Computed values

PBEsol predicts that barium lead hafnium oxide (BaPbHf2O6) (space group P4/mmm) has a cell parameter a of 4.132 Å, a unit-cell edge length c of 8.259 Å, a mass density of 9.392 g cm⁻³, a nearest-neighbor distance averaged over all atoms of 2.231 Å, a minimum first-shell coordination distance d_min of Hf of 2.043 Å and a longest Hf bond length in the first coordination shell of 2.087 Å.
PBEsol gives Ga2InAs2Sb (space group Imm2) (-2% (001) biaxial strain) a cell parameter a of 4.107 Å, a cell length b of 12.41 Å, a unit-cell edge length c of 6.057 Å, a mass density of 5.659 g cm⁻³, a nearest-neighbor distance averaged over all atoms of 2.502 Å and a minimum first-shell coordination distance d_min of Sb of 2.617 Å.
PBE predicts that Pb3S2Se (space group C2/m) has a cell parameter a of 14.24 Å, a cell length b of 4.291 Å, a unit-cell edge length c of 12.18 Å, a mass density of 7.549 g cm⁻³, a nearest-neighbor distance averaged over all atoms of 3.012 Å and a β (conventional cell) of 115.3 °.
PBE gives TaTiSiGe (space group Cm) a cell parameter a of 8.943 Å, a cell length b of 3.555 Å, a unit-cell edge length c of 4.711 Å, a mass density of 8.526 g cm⁻³, a nearest-neighbor distance averaged over all atoms of 2.593 Å and a β (conventional cell) of 121.0 °.
PBE predicts that hafnium tungsten nitride (HfWN2) (space group P-6m2) (-1.2% (0001) biaxial strain) has a cell parameter a of 2.930 Å, a unit-cell edge length c of 5.812 Å, a mass density of 15.00 g cm⁻³, a nearest-neighbor distance averaged over all atoms of 2.186 Å, a minimum first-shell coordination distance d_min of W of 2.140 Å and a longest W bond length in the first coordination shell of 2.140 Å.
PBEsol gives ordered Mg0.25Cd0.25Zn0.5O (space group P3m1) (-2.25% (0001) biaxial strain) a cell parameter a of 3.241 Å, a unit-cell edge length c of 11.05 Å, a mass density of 5.473 g cm⁻³, a nearest-neighbor distance averaged over all atoms of 1.980 Å, a minimum first-shell coordination distance d_min of Mg of 1.964 Å and a longest Mg bond length in the first coordination shell of 1.971 Å.
PBEsol predicts that NaCrO2 (space group C2/m) (at 12 GPa) has a cell parameter a of 4.899 Å, a cell length b of 2.922 Å, a unit-cell edge length c of 5.447 Å, a mass density of 4.803 g cm⁻³, a nearest-neighbor distance averaged over all atoms of 2.039 Å and a minimum first-shell coordination distance d_min of O of 1.971 Å.
PBEsol predicts that Lu8O8STe3 (space group P4/mmm) has a cell parameter a of 3.766 Å, a unit-cell edge length c of 23.76 Å, a mass density of 9.573 g cm⁻³ and a nearest-neighbor distance averaged over all atoms of 2.381 Å.
PBE gives titanium niobium nitride (Ti3NbN4) (space group I4/mmm) (-0.5% (110) biaxial strain) a cell parameter a of 4.294 Å, a unit-cell edge length c of 8.545 Å, a mass density of 6.167 g cm⁻³, a nearest-neighbor distance averaged over all atoms of 2.122 Å, a minimum first-shell coordination distance d_min of Ti of 2.095 Å and a longest Ti bond length in the first coordination shell of 2.147 Å.
PBEsol predicts that filled skutterudite Fe4LaSb12 (+0.75% (111) biaxial strain) has a cell parameter a of 9.088 Å, a mass density of 8.069 g cm⁻³, a nearest-neighbor distance averaged over all atoms of 2.573 Å, a minimum first-shell coordination distance d_min of Fe of 2.521 Å, a longest Fe bond length in the first coordination shell of 2.529 Å and a strain perpendicular to the (111) plane of -0.583 %. As measured, unstrained Fe4LaSb12 (filled skutterudite, Im-3) has a = 9.139 Å.
PBEsol predicts that manganese nickel fluoride (MnNiF4) (space group Cmmm) has a cell parameter a of 6.673 Å, a cell length b of 6.723 Å, a unit-cell edge length c of 3.147 Å, a mass density of 4.461 g cm⁻³, a nearest-neighbor distance averaged over all atoms of 2.017 Å and a minimum first-shell coordination distance d_min of Ni of 1.997 Å.
PBEsol predicts that ordered CsO3I0.5Br0.5 (space group Cm) (-3% (001) biaxial strain) has a cell parameter a of 6.346 Å, a cell length b of 6.262 Å, a unit-cell edge length c of 9.587 Å, a mass density of 4.957 g cm⁻³, a nearest-neighbor distance averaged over all atoms of 2.029 Å and a minimum first-shell coordination distance d_min of O of 1.678 Å.
PBE gives ordered Ta0.5Nb0.5As0.5P0.5 (space group Imm2) (+0.5% (100) biaxial strain) a cell parameter a of 3.361 Å, a cell length b of 3.450 Å, a unit-cell edge length c of 11.64 Å, a mass density of 9.344 g cm⁻³, a nearest-neighbor distance averaged over all atoms of 2.565 Å and a minimum first-shell coordination distance d_min of Ta of 2.574 Å.
PBE gives barium bismuth tantalum sulfide (Ba2BiTaS6) (space group R-3) a cell parameter a of 7.373 Å, a unit-cell edge length c of 17.03 Å, a mass density of 5.326 g cm⁻³ and a nearest-neighbor distance averaged over all atoms of 2.626 Å.
PBE gives Ru4Ir intermetallic (space group P-3m1) a cell parameter a of 2.728 Å, a unit-cell edge length c of 21.59 Å, a mass density of 14.24 g cm⁻³ and a nearest-neighbor distance averaged over all atoms of 2.658 Å.
PBEsol predicts that In2O3 (space group C2/m) has a cell parameter a of 12.12 Å, a cell length b of 3.314 Å, a unit-cell edge length c of 6.864 Å, a mass density of 6.970 g cm⁻³, a nearest-neighbor distance averaged over all atoms of 2.090 Å and a β (conventional cell) of 106.3 °. In the lab, In2O3 (Ia-3) shows a density of 7.2 g/cm³.
PBEsol gives Ti2CO (space group R-3m) (+2% (11-20) biaxial strain) a cell parameter a of 3.042 Å, a unit-cell edge length c of 15.32 Å, a mass density of 5.106 g cm⁻³, a nearest-neighbor distance averaged over all atoms of 2.119 Å, a minimum first-shell coordination distance d_min of C of 2.087 Å and a longest C bond length in the first coordination shell of 2.106 Å.
PBE+U gives GdBGeO5 (space group P31) a cell parameter a of 6.907 Å and a unit-cell edge length c of 6.793 Å.
PBE predicts that scandium iron germanide (Sc6Fe16Ge7) (space group Fm-3m) has a cell parameter a of 11.68 Å.
PBE gives Pd5AgSn2 (space group Pmm2) (at 2.5 GPa) a cell parameter a of 4.680 Å, a cell length b of 5.861 Å, a unit-cell edge length c of 4.819 Å, a mass density of 11.02 g cm⁻³, a nearest-neighbor distance averaged over all atoms of 2.795 Å and a mean bond length between the Ag site and its 12 nearest neighbours of 2.874 Å.
PBEsol predicts that lanthanum yttrium lutetium oxide (La4YLuO9) (space group Cm) (+0.5% (100) biaxial strain) has a cell parameter a of 13.45 Å, a cell length b of 3.864 Å, a unit-cell edge length c of 8.934 Å, a mass density of 7.099 g cm⁻³, a nearest-neighbor distance averaged over all atoms of 2.293 Å and a minimum first-shell coordination distance d_min of Y of 2.213 Å.
PBEsol gives orthorhombic CaCl2 (space group Pnnm) a cell parameter a of 6.189 Å, a cell length b of 6.417 Å, a unit-cell edge length c of 4.127 Å, a mass density of 2.249 g cm⁻³ and a nearest-neighbor distance averaged over all atoms of 2.719 Å. Experiment gives CaCl2 (Pnnm) a = 6.24, c = 4.2 Å (on the paper's own axes) and a density of 2.152 g/cm³ (C35).
PBE gives orthorhombic NiMnGe a cell parameter a of 6.024 Å, a cell length b of 3.664 Å, a unit-cell edge length c of 7.102 Å, a mass density of 7.892 g cm⁻³, a nearest-neighbor distance averaged over all atoms of 2.395 Å and a minimum first-shell coordination distance d_min of Mn of 2.534 Å. In experiments on it, a = 6.041, b = 3.717, c = 7.078 Å (100 K, synchrotron powder XRD, on the paper's own axes).
PBE+D3(BJ) predicts that molybdenum rhenium sulfide (MoReS4) (space group R3m) (under 1.5 GPa pressure) has a cell parameter a of 3.131 Å, a unit-cell edge length c of 35.18 Å, a mass density of 6.845 g cm⁻³, a nearest-neighbor distance averaged over all atoms of 2.393 Å, a minimum first-shell coordination distance d_min of S of 2.386 Å and a longest S bond length in the first coordination shell of 2.404 Å.